Computed values

When W3MoCu2Ru10 (P4/mmm) is calculated with PBEsol, the near-Fermi-level density of states (DOS, window half-width ≈ 0.4 eV) is 0.924 states/eV per atom.
We ran r2SCAN+D3(BJ) on NaC9H7O7 (P-1) and found that its average volume per atom is 9.7 Å3/atom. Experimentally, it has a volume of 10.08 Å³/atom (296 K, diffraction).